Simulation summary

crystal; space group; case; method; remark; result; experiment
MnPt7; I4/mmm; +2.25% uniaxial deformation along [001]; DFT-PBEsol; doubtful: the k-mesh, or the interpolation on it, may be too coarse; "lattice constant a 5.487 Å; lattice parameter c 7.918 Å; mean nearest-neighbour distance 2.744 Å; shortest Mn–neighbor distance in the first coordination shell 2.744 Å; longest Mn–X distance (X = first-shell neighbor) 2.772 Å"; -
HgCr2O4; I41/amd; -1% biaxial strain parallel to (100); DFT-PBEsol; -; "largest on-site spin moment 2.315 Bohr magnetons; strain energy per atom 1.552 meV atom⁻¹; mean biaxial stress (tension positive) -2.169 GPa"; HgCr2O4 (Fd-3m): ordered moment 1.74 μB (for Cr, assuming a single magnetic phase, at a low temperature, by neutron diffraction, on a polycrystal)
Ti3VC3; Cmcm; -; DFT-PBEsol; -; Debye temperature from elastic constants 779.0 K; -
LiCu3; Pm-3m; -; DFT (LDA); -; E_form -0.01 eV per atom; -
SrCaPb2Te4; Cmmm; -; DFT-HSE06; -; relative energy vs. P2/m ordering -26.93 meV atom⁻¹; -
tetragonal CHN; I4mm; at 1 GPa; DFT (LDA); without LO-TO splitting; highest phonon wavenumber at q = 0 (without LO–TO splitting) 2866 cm-1; -
Cd4SeSTe2; Aem2; -; PET-MAD-S 1.6+D3(BJ) (machine-learned potential); without LO-TO splitting; highest phonon wavenumber at q = 0 (without LO–TO splitting) 260 cm-1; -
Rh4Cu6NiRu; P-1; -; DFT-PBEsol; -; N(E) within ~0.4 eV of E_F 1.052 states/eV per atom; -
Mo4Rh8Co3Ni; Cm; -; DFT-HSE06; doubtful; mean atomic volume 13.4 A^3/atom; -
SbB4P5; R3m; -; DFT-r2SCAN; -; N(E) within ~0.2 eV of E_F 0.093 states/eV per atom; -
Na2HCl; P4/mmm; -; DFT-r2SCAN; -; E_form -1.12 eV per atom; -
Ba4Zn6TlGaSn8; I-42m; -; DFT-PBEsol; -; mean atomic volume 25.7 A^3/atom; -
CaSnTe2; P4/mmm; -; DFT-r2SCAN; -; "single-crystal elastic constant C33 98.69 GPa; single-crystal elastic constant C44 14.77 GPa; ν_H 0.249; aggregate compressional wave velocity V_P 3.790 km/s; transverse wave speed c_T in a polycrystalline solid 2.191 km/s; Debye temperature from elastic constants 226.4 K"; -
BaFe4O7; P63/m; uniaxial strain ∥ [1-100]: +2.25%, transverse dimensions constant; MACE-MPA-0 (machine-learned potential); not the ground state; "strain energy per atom 3.957 meV atom⁻¹; uniaxial stress σ (positive in tension) 3.983 GPa"; -
SnNi5; P-62m; -; PBEsol+SOC; -; "N(E) within ~0.2 eV of E_F 1.395 states/eV per atom; largest on-site spin moment 0.043 Bohr magnetons"; -
ReAgF6; R-3; -; DFT-PBEsol; -; "N(E) within ~0.2 eV of E_F 0.842 states/eV per atom; spin polarisation of the electronic states near the Fermi level 100 %; largest on-site spin moment 1.638 Bohr magnetons"; -